ZnMgO2 [Pmc21] by PET-MAD-S 1.6 (machine-learned potential) (remark: without LO-TO splitting) => top zone-centre optical mode 559 cm⁻¹
B2 RhTi [Pm-3m] by DFT (PBEsol) => cell volume per atom 14 Å^3/atom; vs experiment: RhTi (P4/mmm): volume 14.95 Å³/atom (diffraction)
YKS2 [R-3m], at 1 GPa by DFT (PBE) => computed minimum direct band gap 3.006 eV
fcc copper, under uniaxial strain of +2% in the [111] direction by GFN1-xTB (tight binding) => total energy per atom referenced to zero strain 0.718 meV per atom, uniaxial stress σ (positive in tension) 0.990 GPa